Computed values

compound, space group, case, measured, method, calculated bandgap [eV]
MgZn3Se3Te, R3m, "(11-20) surface, 4.1 Å film", -, HISS+SOC, 3.7
ZnSiO3, "Pnc2, No. 30", "(010) slab, 7.2 Å thick film", -, HISS, 5.6
CaPd2GeSi, "I4mm, No. 107", -, -, HSEsol+SOC, 0.0
Sc2Te5S, Cm, -, -, r2SCAN+D3(BJ), 0.0
In3Ga2P2As3, Cm, -, -, HSE06, 0.6
Na4NpO5, "I4/m, No. 87", -, -, HISS, 5.1
InAlS2, "C2/m, No. 12", -, -, HLE17, 0.0
Pt2PdGe4, "R-3m, No. 166", "(11-20) slab, 6.0 Å thick film", -, HSE06, 0.0
Ta3C2N, "Ama2, No. 40", -, -, PBEsol, 0.0
Hf3ZrW2Si6C12, "P31m, No. 157", -, -, PBEsol, 0.0
GeBi2S4, "R-3m, No. 166", -, -, HSE06, 1.2
YAgZrS4, "Imma, No. 74", -, -, HSE06, 1.5
BeGeN2, "Pna2_1, No. 33", "(100) slab, 12.9 Å thick film", "bulk BeGeN2 (Pmc21): band gap 4.9 eV (powder, diffuse reflectance)", HISS, 3.2
YPO4, "P6_222, No. 180", -, "YPO4 (I41/amd): optical gap 8.55 eV (powder, 7 K, exciton peak in VUV luminescence excitation spectrum)", vdW-DF3-opt2, 4.4
InAlSe2, "C2/c, No. 15", "(001) slab, 22.1 Å thick film", -, r2SCAN, 0.9
Sr2CaSnTe4, P2/m, -, -, PBEsol, 1.6
NbNi2Sn, -, "thin (110)-oriented layer, approximately 11 Å thick, with Pb on the outermost Sn sites", -, HSE06, 0.0
LiAg2ScBi2, "C2/m, No. 12", -, -, HSE06, 0.0
Cs2ZnSnTe4, "I-42m, No. 121", -, -, LDA, 0.8
Fe3Co2Pd, "P4/mmm, No. 123", -, -, r2SCAN, 0.0
Hf2Au2In, P42/mnm, "(100) surface, 11.2 Å film", -, HISS, 0.0
RuPtZnAl, "F-43m, No. 216", "(110) slab, 17.0 Å thick film", -, rev-vdW-DF2, 0.0
CsRb3Se12, "P1, No. 1", -, -, HSEsol, 1.9
K2NiF4-type Sr2CrO4, -, -, "Sr2CrO4 (I4/mmm): band gap 0.3 eV (film, in-plane optical conductivity)", v2-sregTM, 0.0
TiCoNi6, P4/mmm, -, -, BEEF-vdW, 0.0
3R-CuAlO2, -, "(11-20) slab, 7.1 Å thick film", -, HSE06, 3.0
Al3GaGe2O10, Pnn2, -, -, HSE06, 5.4
BaSrCd2Sb2Br2, "P2/m, No. 10", -, -, r2SCAN0, 1.7
BaAuO2, "R-3m, No. 166", -, -, r2SCAN, 0.0
AgZnGaSe3, "Cm, No. 8", "(010) slab, 4.0 Å thick film", -, N12-SX, 2.9
BaAgBi, "P-6m2, No. 187", -, -, r2SCAN+SOC, 0.0
ScNiSi3, Cmmm, "(100) surface, 7.6 Å film", -, r2SCAN, 0.0